TiGe₂O₆ (C2, No. 5) was studied in rigid-ion Morse (force field), where its V/N equals 17.6 Å³/atom.
Within GGA-PBEsol, AlCu (P4/mmm) is found to have a V/N of 13.1 Å³/atom. Experiment gives AlCu (C2/m) a volume of 14.03 Å³/atom (diffraction).